Computed values

formula; symmetry; case; method; remark; result; experimental value
antiperovskite Ca3SnO; Pm-3m; +1.5% uniaxial strain along [111]; PBEsol; -; V/N 22.0 Å³/atom; unstrained Ca3SnO (Pm-3m): volume = 22.59 Å³/atom (diffraction)
orthorhombic potassium monouranate (K2UO4); Cmmm, No. 65; -; HSE06; -; theoretical direct band gap 4.097 eV; -
trigonal TiAs2O6F2; P-3m1, No. 164; -; r²SCAN+D3(BJ); doubtful; lattice parameter c 5.766 Å; -
rhombohedral magnesium ditelluride (MgTe2); R-3m, No. 166; -; SCAN; -; density of states within about 0.2 eV of the Fermi energy 0.137 states/eV per atom; -
rhombohedral Zn2Ga3AlO8; R-3m, No. 166; shear strain of +5.4% between the [1-100] and [0001] directions; r²SCAN; -; CBM effective mass 0.28 m₀; -
triclinic SrCaAg2O4; P-1, No. 2; -; PBEsol; -; V/N 14.1 Å³/atom; -
tetragonal Cs2Ca2PAs; P4mm, No. 99; -; vdW-DF-cx; -; theoretical electronic band gap 1.62 eV; -
triclinic C14H6Br2O2; P-1, No. 2; at 4 GPa; rVV10; -; theoretical direct band gap 0.992 eV; -
trigonal Mn6C; P-31m, No. 162; -; MACE-MPA-0 (machine-learned potential); -; "isotropic shear modulus μ (Hill approximation) 82.99 GPa; Young's modulus (Voigt–Reuss–Hill average) 213.0 GPa; C11 287.9 GPa; C12 103.2 GPa; C13 98.38 GPa; C33 296.5 GPa"; -
monoclinic C5H14ClN3; P2_1/c, No. 14; at 4 GPa; DSH; -; theoretical electronic band gap 7.84 eV; -
monoclinic CdZn4Se3Te2; Cm, No. 8; -; PBEsol; -; CBM effective mass 0.08 m₀; -
LiLa2TaO6; P21/c; at 12 GPa; HSE06+BSE; doubtful; "ground-state direct-exciton binding energy 0.669 eV; photon energy of the first optically allowed exciton resonance 5.061 eV; RI at 589 nm (incl. excitons) 2.223"; -